When ordered GeS₀.₂₅Se₀.₂₅Te₀.₅ (R3m, #160) is calculated with MACE-MPA-0 (machine-learned potential), the single-crystal elastic constant C44 is 7.73 GPa, the Poisson's ratio (Voigt–Reuss–Hill average) is 0.359, the longitudinal sound velocity vl (polycrystalline) is 2.716 km/s, the transverse acoustic velocity vT in polycrystalline form is 1.274 km/s and the Debye temperature derived from elastic moduli is 145.6 K.
We ran MACE-MPA-0 (machine-learned potential) on K₂RuO₂Cl₄ (I4/mmm, #139) and found that its bulk modulus B0 is 12 GPa.
When SrZnO₂ (Cmcm, #63) (in the BaZnO₂ lattice) is calculated with HSE, the calculated Eg is 3.13 eV. Experiment gives SrZnO2 (Pnma) a band gap of 3.95 eV (nanostructure, optical absorption edge).
When CsRbAsBr₅ (Imm2, #44) is calculated with M06-SX, the calculated Eg is 3.67 eV.